Q: What does vdW-DF-cx give for LaCuSnS3 [P21/m] (+1% biaxial strain in the (001) plane)?
A: The volume per atom is 22.8 Å³ per atom.

Q: What does DFT-HSE06 give for the lithium cobalt germanide LiCo₂Ge [I4/mmm]?
A: The volume per atom is 10.5 Å³ per atom.
In the lab, LiCo2Ge (Fm-3m) shows a volume of 11.41 Å³/atom (diffraction).

Task: estimate the HSEsol result for the hafnium zirconium titanium nitride HfZrTiN₃ [P-3m1].
Answer: volume per atom 10.7 Å³ per atom

Q: What does DFT-r2SCAN give for the zirconium rhodium copper silicide ZrRhCuSi₂ [I-4m2]?
A: The volume per atom is 14.7 Å³ per atom.